## Na₂Er(CO₃)(PO₄) (P2₁/m, no. 11)
PBE0 results
atomic volume: 14 Å3/atom

## rock-salt lead polonide
HSE06 results
atomic volume: 37 Å3/atom
experiment: volume 35.77 Å³/atom (diffraction)

## karrooite (MgTi2O5) (Cmcm)
r2SCAN+U results
atomic volume: 11 Å3/atom
experiment: volume 11.37 Å³/atom (diffraction)

## K3AlF6 (Fm-3m)
HSE06 results
calculated minimum vertical gap between the valence and conduction bands: 8.84 eV

## LiHgI₃ (Cmc2₁, no. 36)
AMSET without the carriers' screening of phonons (r2SCAN's bands fitted to HSE06's, with spin-orbit coupling) results
Fröhlich scattering fraction for electrons in the impurity-free crystal at 900 K: 96 %
AMSET n-type PF_best/PF_worst at 900 K and the optimal doping for the best axis: 60.4
n-type PF_max at 900 K (AMSET, best axis): 5.9 μW/(cm K²)
σ (AMSET, ne = 10¹⁹ cm⁻³, T = 900 K): 4 S/cm
μn from AMSET at 900 K and 10¹⁹ electrons/cm³: 3 cm²/Vs

## DyAgHg (P6₃/mmc, no. 194)
r2SCAN results
remark: 4f moments left out
net magnetization: 0.0 μ_B/atom

## Ca3MgO4 (Cmmm)
r2SCAN results
net magnetization: 0.0 μ_B/atom

## berthierite (FeSb₂S₄) (Pnma, no. 62)
HSE06 results
calculated band gap: 1.8 eV

## Zr₆O₂N (Pnnm, no. 58)
r2SCAN results
r2SCAN electron-phonon resistivity at 300 K in the lowest-resistivity direction: 44.98 micro-ohm cm

## ZrVF₆ (Fm3̄m, no. 225), temperature: 300
HSE06 results
four-phonon scattering fraction for heat-carrying phonons at 300 K (BTE, HSE06): 29.0 %
κ-weighted median phonon MFP (HSE06, BTE, 300 K): 8.5 nm

## SrPtIn4 (Cmcm)
r2SCAN+rVV10 results
ΔHf: -0.6 eV per atom

## Pd3Bi2S2 (I213)
G0W0 from r2SCAN results
G0W0 quasiparticle lifetime of electrons 2 eV above the Fermi level: 6.5 fs
G0W0 electron inelastic mean free path at 2 eV: 1.9 nm
G0W0 electron inelastic mean free path at 5 eV: 1.8 nm
G0W0 quasiparticle lifetime of holes 2 eV below the Fermi level: 10.5 fs
G0W0 hole inelastic mean free path at 2 eV: 1.28 nm

## ZnGeAsP (I2₁2₁2₁, no. 24), gap: HSE06, wavelength: 589, thickness: 500
r2SCAN with independent particles and HSE06's gap, where absorption reaches 1 per μm results
remark: by direct transitions alone, 0.19 eV above the indirect gap
optical absorption edge taken at α = 1 μm⁻¹: 1.90 eV

## AuScS₂ (R3̄m, no. 166), start: r²SCAN
G0W0 from r2SCAN results
smallest direct quasiparticle gap from G0W0 on top of r2SCAN: 3.46 eV
r2SCAN-based G0W0 direct–fundamental gap difference: 0.89 eV

## Li₃Pd₄Sb (I4/mmm, no. 139)
r2SCAN, with independent particles results
optical constant k of the film at 365 nm: 2.30
n (film, λ = 365 nm): 1.64

## Cu₂SiO₃ (Cmc2₁, no. 36), (100)-oriented surface
r2SCAN results
surface energy γ: 0.6 J m-2

## CsCuSe₂ (Pmmm, no. 47), (001)-oriented surface
r2SCAN results
surface energy γ: 0.2 J m-2

## Bi₂SnS₄ (R3̄m, no. 166)
Boltzmann equation in r2SCAN+rVV10 results
mean phonon Γ/ω at 300 K (r2SCAN BTE): 13.09 %

## gamma-Bi₂MoO₆
r2SCANh results
atomic volume: 14 Å3/atom
experiment: volume 13.64 Å³/atom (diffraction)

## Pd₃Se₂ (R32, no. 155)
r2SCAN+rVV10 results
spectral bandwidth of optical hyperbolicity: 0.00 eV
CIELAB chroma: 8
lightness index L*: 82
color coordinate a*: -3
yellowness (b*): 7
smallest principal value of ħω_p: 3.46 eV

## AgGeAs (C2, no. 5)
r2SCAN+rVV10 results
modulus of rigidity (G): 26 GPa
tensile modulus: 68 GPa

## Cd₂Ni₃O₈ (C2/m, no. 12)
r2SCAN+U results
density: 6.29 g/cc
energy relative to competing phases: 35 meV per atom

## LaCd₉Al₂ (I4₁/amd, no. 141)
r2SCAN, with independent particles results
optical constant k of the film at 365 nm: 3.82
n (film, λ = 365 nm): 1.25

## ErNi₆Si₄ (P6̄m2, no. 187)
isotropic Eliashberg theory in r2SCAN results
isotropic Eliashberg Tc: 0.0 K

## MgRhP (P6̄2m, no. 189)
r2SCAN results
current spin polarisation (positive for majority spin): 0.00 %
smallest principal plasma frequency: 1.61 eV
maximum plasma frequency over all directions: 7.09 eV
ρλ: 20.0 10⁻¹⁶ Ω m²
minimum ρλ over the transport axes: 7.7 10⁻¹⁶ Ω m²
resistivity–mean free path product along the least favorable axis: 100.7 10⁻¹⁶ Ω m²

## Ho₂Ir₂Si (C2/c, no. 15)
anisotropic Eliashberg theory in r2SCAN results
Tc (anisotropic Eliashberg, r2SCAN): 3.9 K

## NbI₂Br₂ (Immm, no. 71)
AMSET without the carriers' screening of phonons (r2SCAN's bands fitted to HSE06's, with spin-orbit coupling) results
polar optical phonon (POP) fraction of intrinsic hole scattering at 900 K: 91 %
AMSET peak σS² along the most favorable axis divided by σS² along the least favorable axis at equal p-type doping and 900 K: 2.0
maximum p-type power factor along the best axis at 900 K from AMSET: 10.7 μW/(cm K²)
p-type conductivity at p = 10¹⁹ cm⁻³ and 900 K (AMSET): 1 S/cm
AMSET carrier mobility at a p-type doping level of 10¹⁹ cm⁻³ and T = 900 K: 1 cm²/Vs

## YPt₇Al₂ (I4/mmm, no. 139), (116)-oriented surface
r2SCAN+rVV10 results
vacuum work function: 4.9 eV

## ScFe₄Si₂ (Pnnm, no. 58)
r2SCAN results
density: 5.84 g/cc
energy relative to competing phases: 21 meV per atom
E_coh: 4.96 eV per atom
density of states at the Fermi level: 0.49 per eV per atom

## ordered HgGeAs₀.₅P₁.₅ (C2, no. 5), temperature: 300
Boltzmann equation in PET-MAD, on a structure that the potential relaxed and DFT didn't results
avg. phonon linewidth/frequency (300 K, BTE, ML potential): 1.27 %
proportion of lattice thermal conductivity due to interband phonon tunnelling at 300 K (Boltzmann transport, machine-learned interatomic potential): 1.44 %
4-phonon scattering normalised by total scattering for heat-transporting modes at 300 K (phonon Boltzmann equation, MLFF): 19.6 %
MLIP-BTE mean free path Λ50 at 50% thermal conductivity accumulation at 300 K: 136.2 nm

## RbMoSbO₆ (Ima2, no. 46)
G0W0 from r2SCAN (with r2SCAN's spin-orbit coupling added) results
calculated minimum direct band gap (G0W0+SOC): 4.45 eV
calculated Eg,dir − Eg (G0W0+SOC): 0.01 eV

## kesterite-type Ag₂ZnGeS₄
ensemble Monte Carlo (on r2SCAN's valleys corrected by HSE06) results
percentage fall in electron velocity from its maximum on doubling the field: 27 %
peak electron drift velocity: 1.66 10⁷ cm/s
electric field to reach 90% of the maximum electron drift velocity: 37 kV/cm
electron drift mobility in the field direction from Monte Carlo simulation: 590 cm²/Vs
threshold field Eth for peak electron velocity: 51 kV/cm
ensemble-averaged electron energy at a field strength of 100 kV/cm: 0.490 eV